Within DFT (PBEsol), Cu$_2$Al$_3$ in P$\bar{3}$m1 (-1% equibiaxial strain in (0001)) is found to have an average volume per atom of 14.3 Å³/atom. Within PET-OMAD-S (machine-learned potential), dolomite (CaMgC$_2$O$_6$) is found to have a B$_0$ of 93 GPa. Experiment gives it a bulk modulus of 94 GPa (dolomite). Within PBE+D3, calcite-type MgCO$_3$ (+1% equibiaxial strain in (0001)) is found to have an average volume per atom of 9.6 Å³/atom. Experiment gives unstrained MgCO3 (R-3c) a volume of 9.30 Å³/atom (diffraction). Within DFT (PBEsol), Ti2ScN in P63/mmc is found to have a density of states within about 0.2 eV of the Fermi energy of 1.110 states/eV per atom, a Hill shear modulus of 68.94 GPa, a Hill Young's modulus E$_H$ of 174.0 GPa, an elastic modulus C$_{11}$ of 249.3 GPa, an elastic modulus C$_{12}$ of 75.28 GPa and an elastic modulus C$_{13}$ of 55.49 GPa.